Calculated properties

Al₂PSb (Cm), tin substitutional on aluminum (Sn_{Al}) (site 6 of 6), 1-in-18 replacement
functional: rSCAN
computed widest gap near the Fermi level: 0.979 eV
computed gap between filled and empty levels: 0.000 eV

ferroelectric lithium metatantalate, ruthenium substitutional on lithium (Ru_{Li}), 1-in-8 replacement
functional: vdW-DF2
computed widest gap near the Fermi level: 1.817 eV
computed gap between filled and empty levels: 0.000 eV
expt.: undoped LiTaO3 (R3c): band gap 4.7 eV

Al₄N₃P (Cmc2₁), neutral missing nitrogen atom (v_{N}) (site 2 of 2), 48-atom supercell
functional: HSE06
computed widest gap near the Fermi level: 1.200 eV
computed gap between filled and empty levels: 1.200 eV
net spin moment of the cell: 1 μB
largest spin moment on one atom: 0.051 μB

barium silicide (Pnma), rhodium substitutional on silicon (Rh_{Si}) (site 2 of 3), 1-in-16 replacement
functional: optB88-vdW
computed widest gap near the Fermi level: 0.238 eV
computed gap between filled and empty levels: 0.000 eV
expt.: undoped BaSi2 (orthorhombic BaSi2 type, Pnma): band gap 1.3 eV (300 K, indirect)

CdZnSe₂ (C2)
functional: HSE06
computed widest gap near the Fermi level: 1.863 eV
computed gap between filled and empty levels: 1.863 eV
expt.: CdZnSe2 (alloy, F-43m): band gap 2.1 eV (experimental value quoted from Adachi's 2009 compilation)

Ba₃Ti₂PbO₉ (Amm2), neutral lead self-interstitial (Pbᵢ), 30-atom supercell
functional: HISS
remark: doubtful: the moment doesn't fit the electron count, so bands are partly filled on this k-mesh
computed widest gap near the Fermi level: 0.254 eV
computed gap between filled and empty levels: 0.000 eV
net spin moment of the cell: 1 μB
largest spin moment on one atom: 0.162 μB

InGa4P2As3 (I-4m2), neutral Li interstitial, 50-atom cell
functional: HSE06
computed widest gap near the Fermi level: 1.425 eV
computed gap between filled and empty levels: 0.000 eV

Sn₂PtS₂Se₄ (P3m1), neutral antisite sulfur on the selenium sublattice (S_{Se}) (site 3 of 4), 63-atom supercell
functional: HISS
computed widest gap near the Fermi level: 1.048 eV
computed gap between filled and empty levels: 1.048 eV